Simulation summary

| formula | space group | case | experimental value | method | result |
|---|---|---|---|---|---|
| LaCaNaBr₆ | P3, no. 143 | -2.25% biaxial strain in the (11-20) plane, other dimensions held | - | DFT-r2SCAN | total (electronic + ionic) dielectric constant 10 |
| IrTi | Cmmm, no. 65 | - | - | DFT-PBEsol | lowest optical phonon frequency at Γ (imaginary shown as negative) 100.9 cm^-1 |
| PdSr₂H₄ | I4/mmm, no. 139 | - | - | LAK | electron effective mass 0.46 m₀ |
| AuZn | Pm-3m | on the lattice of AuCu | - | DFT-HSE06 | density of states within about 0.2 eV of the Fermi energy 0.189 states/eV per atom; average vF 18.18 10⁵ m/s |
| Pd₂ScCd₂ | C2/m, no. 12 | - | - | DFT-PBEsol | formation energy per atom -0.6 eV atom⁻¹ |
| Pb₄Mg₃S₇ | R3̄m, no. 166 | - | - | DFT-HSE06 | calculated minimum direct band gap 1.379 eV |
| In₂Cu₂Ag₂TiZr | P4̄m2, no. 115 | - | - | r2SCAN+SOC | formation energy per atom -0.1 eV atom⁻¹ |
| PbSnGe₃Si₃ | Pm, no. 6 | - | - | SCAN | formation energy per atom 0.2 eV atom⁻¹ |
| BaNa₄As₂ | R3̄m, no. 166 | - | - | vdW-DF-cx | electron effective mass 0.08 m₀ |
| ZnSrNBr | R3̄m, no. 166 | - | - | DD-PBE0 | calculated band-gap energy 2.5 eV |
| CdIn2HfO6 | R3 | - | - | DFT-PBEsol | lowest optical phonon frequency at Γ (imaginary shown as negative) 99.48 cm^-1; average high-frequency dielectric constant 4.939; static refractive index n(0) averaged over directions 2.222; optical anisotropy Δn (ne − no) -0.085 |
| LiZrPtIn | F-43m | - | - | vdW-DF3-opt2 | V/N 17 Å³ per atom |
| NbTaGe | Fmmm, no. 69 | -1% uniaxial strain along [001] | - | DFT-r2SCAN | maximum first-shell bond length around tantalum 3.308 Å; strain averaged over the two transverse directions 0.299 % |
| MgCaK₂As₂ | P4̄m2, no. 115 | - | - | N12 | compression modulus 25 GPa |
| Ti | P6/mmm | - | Ti (P63/mmc): volume 17.66 Å³/atom (diffraction) | DFT-PBEsol | V/N 16 Å³ per atom |
| BaCa2P2 | P-3m1 | - | - | WC | V/N 30 Å³ per atom |